formula & space group & system & theory & remark & result & measured \\
\hline
Zn2SSe & P3m1 & -0.5% biaxial strain in the (0001) plane & GGA-PBE & without LO-TO splitting & highest-frequency Γ mode without LO–TO splitting 286 cm-1 & - \\
NaTl-type CdLi & Fd-3m, #227 & - & GGA-PBEsol & - & mean density of states in a window of roughly ±0.2 eV centred on EF 0.342 states/eV per atom; avg. Fermi velocity vF 10.09 10⁵ m/s & - \\
CuCdO2 & P3m1 & on the lattice of CuZnO2 & LDA & - & ⟨dNN⟩ 1.890 Å & - \\
ordered GaP0.5As0.5 & P3m1, #156 & +2.4% biaxial strain in the (0001) plane & GGA-PBEsol & without LO-TO splitting & highest-frequency Γ mode without LO–TO splitting 342 cm-1 & - \\
C2MnNiO6 & R-3, #148 & - & r²SCAN+rVV10 & doubtful & me* 4.34 mₑ & - \\
CaCoF4 & Cmmm, #65 & - & PBEsol+U & - & maximum atom-resolved spin moment 2.791 Bohr magnetons & - \\
Al3Cu & R-3m, #166 & - & GGA-PBE & - & average volume per atom 15.2 Å3/atom & - \\
ordered In0.25Ga0.375Al0.375N & Pm, #6 & Pm order with 53% unlike pairs & LDA & - & theoretical smallest direct gap 1.136 eV & - \\
Co2HfO6Sr & R-3c, #167 & - & PBE+U & - & unit-cell parameter a 5.469 Å; c-axis lattice parameter 34.03 Å & - \\
AlHfN3Ti3 & P-6m2, #187 & - & PET-OMAD-S (machine-learned potential) & - & average volume per atom 11.7 Å3/atom & - \\
ordered K0.5Li0.5TaO3 & R32, #155 & - & GGA-PBEsol & - & average volume per atom 12.0 Å3/atom & - \\
hexagonal TeZn & P63mc, #186 & - & r²SCAN & - & theoretical smallest direct gap 1.842 eV & TeZn (P63mc): band gap 2.3 eV (nanostructure, micro-photoluminescence of single nanowires at room temperature) \\
TaMoN & P4/nmm & -1.5% biaxial strain in the (110) plane & GGA-PBE & - & mean density of states in a window of roughly ±0.2 eV centred on EF 0.246 states/eV per atom; E_strain 11.87 meV atom⁻¹; average in-plane stress (tensile positive) -10.70 GPa & - \\
TiVC & P3m1 & - & GGA-PBEsol & - & theoretical band gap 0.00 eV & - \\
ZrHf2SiO8 & P2 & - & GGA-PBE & - & ρ 7.476 g/cm^3; ⟨dNN⟩ 1.915 Å; unit-cell parameter a 4.778 Å; cell length b 5.545 Å; c-axis lattice parameter 5.071 Å; conventional unit-cell parameter β 92.26 degrees & - \\
AsFeNa & P4/nmm, #129 & +1.2% biaxial strain in the (001) plane & GGA-PBEsol & - & unit-cell parameter a 3.914 Å; c-axis lattice parameter 6.760 Å; ρ 4.931 g/cm^3; ⟨dNN⟩ 2.539 Å; shortest Fe–X distance (X in the first shell) 2.319 Å; longest Fe–X distance (X = first-shell neighbor) 2.319 Å & unstrained AsFeNa (tetragonal, P4/nmm): a = 3.949, c = 7.04 Å (powder, diffraction) \\
Ru2Rh3Co3 & P3m1 & +2% biaxial strain in the (0001) plane & PET-OMat-S (machine-learned potential) & - & average volume per atom 13.4 Å3/atom & - \\
AuInP2 & R3m, #160 & - & GGA-PBEsol & - & theoretical band gap 0.00 eV & - \\
C49 Si2Ti & Cmcm, #63 & - & r²SCAN & - & mean density of states in a window of roughly ±0.2 eV centred on EF 0.237 states/eV per atom & - \\
W2CoAl5 & P4/mmm & - & AM05 & - & theoretical band gap 0.00 eV & - \\
Na4B2O5 & C2/c & +2% biaxial strain in the (100) plane, other dimensions held & GGA-PBE & - & theoretical band gap 3.48 eV & - \\
zinc-blende InP & F-43m & - & rSCAN & - & average volume per atom 25.6 Å3/atom & volume 25.41 Å³/atom (diffraction) \\
CoMo2Ru5 & Amm2, #38 & +1% biaxial strain in the (010) plane & GGA-PBE & - & longest Ru–X distance (X = first-shell neighbor) 2.806 Å; out-of-plane strain normal to (010) -0.689 % & - \\
S2Ta & - & isolated sheet, +1% biaxial strain in its plane & WC & - & E_vac − EF 5.08 eV & - \\